Calculated properties

Calculations on L10 PdZn (-2% uniaxial strain along [100]) with GGA-PBEsol yield a lattice parameter c of 3.394 Å, a crystal density of 10.45 g/cc, a mean nearest-neighbour (NN) spacing of 2.627 Å, a distance from palladium to the closest atom in its first coordination shell of 2.627 Å, a longest Pd–X distance (X = first-shell neighbor) of 2.864 Å and an average lateral strain of 0.719 %. Experiment gives unstrained PdZn (P4/mmm) a = 2.899, c = 3.346 Å (diffraction).
Calculations on ordered Hf0.75Zr0.25O2 in P-4m2, no. 115 (+0.8% biaxial strain in the (100) plane) with GGA-PBEsol yield a lattice parameter c of 10.39 Å, a crystal density of 9.446 g/cc, a mean nearest-neighbour (NN) spacing of 2.069 Å, a distance from zirconium to the closest atom in its first coordination shell of 2.065 Å, a longest Zr–X distance (X = first-shell neighbor) of 2.079 Å and an out-of-plane strain ε_⊥ for the (100) orientation of -0.614 %.
With GGA-PBE, we obtain for KCa4AsO3 in P-6m2, no. 187 (-3% biaxial strain in the (10-10) plane) a lattice parameter c of 4.484 Å, a crystal density of 2.522 g/cc, a mean nearest-neighbour (NN) spacing of 2.358 Å, a distance from arsenic to the closest atom in its first coordination shell of 2.979 Å, a longest As–X distance (X = first-shell neighbor) of 2.984 Å and an out-of-plane strain ε_⊥ for the (10-10) orientation of 2.223 %.
Calculations on LuH3O3 in P6_3, no. 173 (+3% biaxial strain in the (11-20) plane) with GGA-PBEsol yield a lattice parameter c of 3.523 Å, a crystal density of 6.481 g/cc, a mean nearest-neighbour (NN) spacing of 1.172 Å, a distance from lutetium to the closest atom in its first coordination shell of 2.325 Å, a longest Lu–X distance (X = first-shell neighbor) of 2.826 Å and an out-of-plane strain ε_⊥ for the (11-20) orientation of -2.517 %.